How well do first-principles methods describe Nd3InC (Pm-3m)?

### Volume
| source | value | notes |
|---|---|---|
| r2SCAN | 27.04 Å³/atom | calculated |
| r2SCAN+rVV10 | 26.7 Å³/atom | calculated |
| lab | 26.01 Å³/atom | diffraction |